- cubic ZrPbO₃: DFT-r2SCAN V/N 14.4 Å³/atom; vs experimental value: ZrPbO3 (Pbam): volume 14.27 Å³/atom (100 K, diffraction)
- β-InI₃: PET-OMAD-S+D3(BJ) (machine-learned potential) V/N 37.3 Å³/atom
- tetragonal MoLa₂SbTe₂ (P4̄m2): DFT-PBE V/N 29.4 Å³/atom
- InScN2 (P3m1), P3m1 order with 12% unlike pairs: DFT-r2SCAN V/N 14.7 Å³/atom
- cubic Ga₁₂CoTb₄ (Im3̄m): DFT-PBE V/N 18.7 Å³/atom
- tetragonal TaZrPb₂O₆ (P4/mmm): SevenNet-0 (machine-learned potential) V/N 14.3 Å³/atom
- monoclinic In₃Ni₂ (C2/m), at 0.5 gigapascals: PET-OMat-S (machine-learned potential) V/N 18.3 Å³/atom; vs experimental value: In3Ni2 (P-3m1) at ambient pressure: volume 17.65 Å³/atom (diffraction)
- monoclinic InScAl₂N₄ (P2/m), ε_[001] = +1.6%, uniaxial: DFT-PBEsol V/N 10.2 Å³/atom